DFT results

Zr4Li in C2/m
functional: PBEsol
formation energy: 0.12 eV per atom

C8H6O4 in P-1
functional: PET-OMAD-S+D3(BJ) (machine-learned potential)
lowest optical phonon at the zone centre (negative if imaginary): 72.62 cm⁻¹

MgBe3Se4 in P-43m, -3% biaxial strain in the (001) plane
functional: rSCAN
calculated band gap: 2.96 eV

KMgBiCl6 in P312, at 3 GPa
functional: TASK
electron effective mass: 2.07 electron masses

silicon(IV) oxide in Cc, +0.75% biaxial strain in the (001) plane
functional: HSE06
calculated band gap: 7.39 eV
measured: unstrained SiO2 (amorphous): band gap 8.8 eV (photoconductivity threshold taken as the gap)

Zr3S3Se2Te in P3m1
functional: rev-vdW-DF2
formation energy: -1.45 eV per atom

Ag-Cu-Co-Sn compound Ag2Cu3CoSn2 in Pm
functional: PET-OMat-S (machine-learned potential)
formation energy: 0.09 eV per atom

Tl2RhF6 in Fm-3m, -3% uniaxial strain along [110], other dimensions held
functional: r2SCAN
mean distance to the nearest neighbour: 2.138 Å
shortest distance from Rh to its first shell of neighbours: 1.904 Å
longest distance from Rh to its first shell of neighbours: 1.951 Å

TaGeBi in P4/nmm
functional: PBEsol
density of states within about 0.2 eV of the Fermi level: 0.332 states/eV per atom

TiBi2Sb (titanium bismuth antimonide) in Cmc21
functional: r2SCAN
volume: 25.4 Å³ per atom

cubic ceric oxide
functional: PBEsol
bulk modulus: 193 GPa
measured: bulk modulus 230 GPa (fluorite, pressure derivative 4, diamond anvil cell compression)

V-W-Pd compound V5W3Pd4 in Imm2
functional: TASK
remark: doubtful: the average over energy may be far from the value at the Fermi level itself, and can even change the other way
density of states within about 0.4 eV of the Fermi level: 0.737 states/eV per atom

Hf3WS6Se2 in C2/m
functional: TM
density of states within about 0.4 eV of the Fermi level: 0.350 states/eV per atom

hcp Al in P63/mmc
functional: OFR2
remark: doubtful: the k-mesh, or the interpolation on it, may be too coarse
volume: 15.9 Å³ per atom
measured: Al (Fm-3m): volume 16.60 Å³/atom (diffraction)

Li2CuSbS4 in Pc, +2% biaxial strain in the (001) plane
functional: r2SCAN
volume: 21.5 Å³ per atom

ZrSiSe4 in I41/amd
functional: PBEsol
volume: 24.5 Å³ per atom

BaPb2Te3 (barium lead telluride) in P-3m1, +1% biaxial strain in the (0001) plane, other dimensions held
functional: GLLB-SC
hole mass (harmonic mean over directions): 0.393 m_e

Sr2GeO2Se2 in C2/m, on the lattice of Sr2GeO2S2
functional: PBEsol
remark: doubtful
electron effective mass: 0.99 electron masses

BaCu3O4 (barium copper oxide) in Cmmm
functional: LDA
remark: doubtful
calculated band gap: 0.00 eV

cinnabar (HgS) in P3221, +1.5% biaxial strain in the (11-20) plane
functional: LDA (VWN)
calculated smallest direct gap: 1.589 eV
measured: unstrained HgS (hexagonal, P3121): band gap 2.0 eV (300 K)

MnPbTeO6 in P312
functional: PET-OMat-S (machine-learned potential)
remark: not the ground state
shear modulus (Hill average): 46.40 GPa
Young's modulus (Hill average): 120.5 GPa
elastic constant C11: 208.4 GPa
elastic constant C12: 90.62 GPa
elastic constant C13: 57.78 GPa
elastic constant C33: 118.3 GPa

ZrNiSi2 (zirconium nickel silicide) in Pmn21
functional: LDA
density of states within about 0.2 eV of the Fermi level: 0.301 states/eV per atom

Sr4Sn3O10 in I4/mmm, +2.4% biaxial strain in the (100) plane, other dimensions held
functional: r2SCAN
remark: doubtful: two programs disagree under PBEsol
energy relative to the unstrained cell: 16.11 meV/atom

ThMn12-type LaFe12
functional: SOGGA
magnetic moment: 2.10 μB per atom

BiSbSe3 in Cc
functional: PBEsol
volume: 26.9 Å³ per atom

Ti5Co4Al in P4/mmm, -1% biaxial strain in the (110) plane
functional: PET-OMat-S (machine-learned potential)
volume: 13.7 Å³ per atom

Ti-Re-Al compound Ti3Re8Al in P3m1, +3% biaxial strain in the (0001) plane
functional: SOGGA
remark: doubtful: the average over energy may be far from the value at the Fermi level itself, and can even change the other way
density of states within about 0.4 eV of the Fermi level: 0.852 states/eV per atom

Ir-Mn-Ag compound IrMn3Ag2 in Pm
functional: PET-OMat-S (machine-learned potential)
remark: doubtful; without LO-TO splitting
highest zone-center phonon: 211 cm⁻¹

NbC2 in P6/mmm
functional: MS2
density of states within about 0.2 eV of the Fermi level: 0.439 states/eV per atom
mean Fermi velocity: 8.197 10⁵ m/s

Ga2B2As3Sb in P3m1, +2% biaxial strain in the (10-10) plane
functional: r2SCAN
calculated band gap: 0.00 eV

CdZn4Se3Te2 in Cm, +1.6% biaxial strain in the (001) plane, other dimensions held
functional: Stillinger-Weber (force field)
energy relative to the unstrained cell: 6.330 meV/atom
mean in-plane stress, positive in tension: 2.344 GPa

Mg-Cd-Sc-Pb compound MgCd2Sc6Pb3 in C2/m
functional: MACE-MPA-0 (machine-learned potential)
remark: without LO-TO splitting
highest zone-center phonon: 240 cm⁻¹